Ga$_4$AlN$_3$As$_2$ in Cm; DFT-HSE06; density of electronic states g(E) within roughly 0.2 eV on either side of the Fermi level 0.017 states/eV per atom
hexagonal NbB$_2$, +4.5% shear deformation between [11$\bar{2}$0] and [0001]; DFT-PBEsol; density of electronic states g(E) within roughly 0.2 eV on either side of the Fermi level 0.335 states/eV per atom; average Fermi velocity 8.202 10⁵ m/s; E$_{strain}$ 13.88 meV per atom; τ$_{shear}$ 10.83 GPa
Fe$_3$CoPtNi in P4mm; DFT-PBEsol; density of electronic states g(E) within roughly 0.2 eV on either side of the Fermi level 1.059 states/eV per atom; spin polarization ratio near the Fermi energy -69.09 %; largest on-site spin moment 2.820 μB
FeB in P$\bar{6}$m2, ε_[1$\bar{1}$00] = +0.75%, uniaxial; DFT-r2SCAN; density of electronic states g(E) within roughly 0.2 eV on either side of the Fermi level 0.409 states/eV per atom; average Fermi velocity 3.897 10⁵ m/s; E$_{strain}$ 0.563 meV per atom; σ (uniaxial, tension positive) 2.978 GPa
Cu$_4$CrTe$_3$Se in Cm; DFT-r2SCAN; density of electronic states g(E) within roughly 0.2 eV on either side of the Fermi level 0.425 states/eV per atom; spin polarization ratio near the Fermi energy 47.49 %; largest on-site spin moment 3.258 μB
Hf$_4$BP$_3$ in Pm$\bar{3}$m; LDA (VWN); density of electronic states g(E) within roughly 0.2 eV on either side of the Fermi level 0.369 states/eV per atom
Ni$_2$Ag$_6$In in Immm; SOGGA; density of electronic states g(E) within roughly 0.2 eV on either side of the Fermi level 0.399 states/eV per atom
CoPdSi$_4$ in R$\bar{3}$m, with the lattice vectors of RuPdSi$_4$; DFT-PBEsol; density of electronic states g(E) within roughly 0.2 eV on either side of the Fermi level 0.217 states/eV per atom
CsCl-type FeAl, ε_[110] = -1%, uniaxial; DFT-PBEsol; density of electronic states g(E) within roughly 0.2 eV on either side of the Fermi level 1.092 states/eV per atom; average Fermi velocity 3.178 10⁵ m/s; spin polarization ratio near the Fermi energy -72.15 %; largest on-site spin moment 0.712 μB; E$_{strain}$ 1.018 meV per atom; σ (uniaxial, tension positive) -2.890 GPa [experiment: unstrained FeAl (Pm-3m): ordered moment 0 μB (for Fe)]
Ti$_2$CuAl$_2$ in R3m; DFT-r2SCAN; density of electronic states g(E) within roughly 0.2 eV on either side of the Fermi level 0.670 states/eV per atom
RuNi$_2$Al$_3$ in P$\bar{3}$m1, ε$_{biax}$ = -0.75% in the (11$\bar{2}$0) plane; HSEsol; density of electronic states g(E) within roughly 0.2 eV on either side of the Fermi level 0.338 states/eV per atom; E$_{strain}$ 1.565 meV per atom; average in-plane normal stress (+ tensile, − compressive) -2.761 GPa
La$_2$Ni$_3$ZnSb$_4$ in P$\bar{4}$m2, +1% [110] uniaxial strain, lateral dimensions fixed; DFT-PBEsol (remark: doubtful: the average over energy may be far from the value at the Fermi level itself, and can even change the other way); density of electronic states g(E) within roughly 0.2 eV on either side of the Fermi level 0.402 states/eV per atom
RuNiCu in Imm2, at 10 GPa; DFT-PBEsol; density of electronic states g(E) within roughly 0.2 eV on either side of the Fermi level 1.421 states/eV per atom; average Fermi velocity 2.135 10⁵ m/s
Au2CuIn in P4/mmm, on the lattice of Ni2CuIn; DFT (LDA); density of electronic states g(E) within roughly 0.2 eV on either side of the Fermi level 0.245 states/eV per atom
Pt$_5$Sn$_2$ in P4/mmm, +2% [110] uniaxial strain, lateral dimensions fixed; DFT-PBEsol; density of electronic states g(E) within roughly 0.2 eV on either side of the Fermi level 0.212 states/eV per atom; E$_{strain}$ 6.383 meV per atom; σ (uniaxial, tension positive) 5.616 GPa
Hf$_3$Zr$_3$PdSb$_2$ in P$\bar{6}$2m, ε$_{biax}$ = +3% in the (0001) plane; SCAN; density of electronic states g(E) within roughly 0.2 eV on either side of the Fermi level 0.523 states/eV per atom
MnIrBi$_3$ in Cmmm; optB86b-vdW; density of electronic states g(E) within roughly 0.2 eV on either side of the Fermi level 0.474 states/eV per atom; spin polarization ratio near the Fermi energy 7.49 %; largest on-site spin moment 3.883 μB
TaNi$_3$Si$_5$ in Imm2; DFT-r2SCAN; density of electronic states g(E) within roughly 0.2 eV on either side of the Fermi level 0.413 states/eV per atom
Pb$_3$Ge$_3$Si$_2$ in R3m; DFT-r2SCAN; density of electronic states g(E) within roughly 0.2 eV on either side of the Fermi level 0.261 states/eV per atom
NiCuAl$_4$ in P3m1; DFT-r2SCAN; density of electronic states g(E) within roughly 0.2 eV on either side of the Fermi level 0.313 states/eV per atom
Ba$_5$Si in P4/mmm; DFT-HSE06; density of electronic states g(E) within roughly 0.2 eV on either side of the Fermi level 0.944 states/eV per atom
Mn$_4$FeIr$_3$ in I4/mmm; DFT-HSE06; density of electronic states g(E) within roughly 0.2 eV on either side of the Fermi level 0.600 states/eV per atom; spin polarization ratio near the Fermi energy 47.86 %; largest on-site spin moment 3.712 μB
LaPdCuCd in R3m; DFT-PBEsol; density of electronic states g(E) within roughly 0.2 eV on either side of the Fermi level 0.549 states/eV per atom; average Fermi velocity 5.068 10⁵ m/s
TiPt$_5$P in P4/mmm, (001) in-plane biaxial strain of +3%, no out-of-plane cell relaxation; MS2; density of electronic states g(E) within roughly 0.2 eV on either side of the Fermi level 0.642 states/eV per atom
Ni$_7$Cd in Fm$\bar{3}$m; DFT-PBEsol; density of electronic states g(E) within roughly 0.2 eV on either side of the Fermi level 1.339 states/eV per atom; spin polarization ratio near the Fermi energy -67.23 %; largest on-site spin moment 0.520 μB
SeTe in C2/m; rev-vdW-DF2; density of electronic states g(E) within roughly 0.2 eV on either side of the Fermi level 0.322 states/eV per atom; average Fermi velocity 7.737 10⁵ m/s
orthorhombic TaNi$_3$; DFT-r2SCAN; density of electronic states g(E) within roughly 0.2 eV on either side of the Fermi level 0.587 states/eV per atom
LiTiPt2 in P4/mmm; DFT-PBEsol; density of electronic states g(E) within roughly 0.2 eV on either side of the Fermi level 0.560 states/eV per atom; average Fermi velocity 4.149 10⁵ m/s
Ta$_2$Ir$_5$Co in Amm2; DFT-PBEsol; density of electronic states g(E) within roughly 0.2 eV on either side of the Fermi level 0.467 states/eV per atom
CuFeBi in P4/nmm, ε_[001] = +0.8%, uniaxial; vdW-DF-C09; density of electronic states g(E) within roughly 0.2 eV on either side of the Fermi level 0.391 states/eV per atom; spin polarization ratio near the Fermi energy -7.35 %; largest on-site spin moment 2.446 μB
Co3CuInBi in P3m1; AM05; density of electronic states g(E) within roughly 0.2 eV on either side of the Fermi level 0.847 states/eV per atom; spin polarization ratio near the Fermi energy 14.58 %; largest on-site spin moment 0.428 μB
Si$_3$Ge$_6$C in R3m, ε_[0001] = +2%, uniaxial; DFT (LDA); density of electronic states g(E) within roughly 0.2 eV on either side of the Fermi level 0.064 states/eV per atom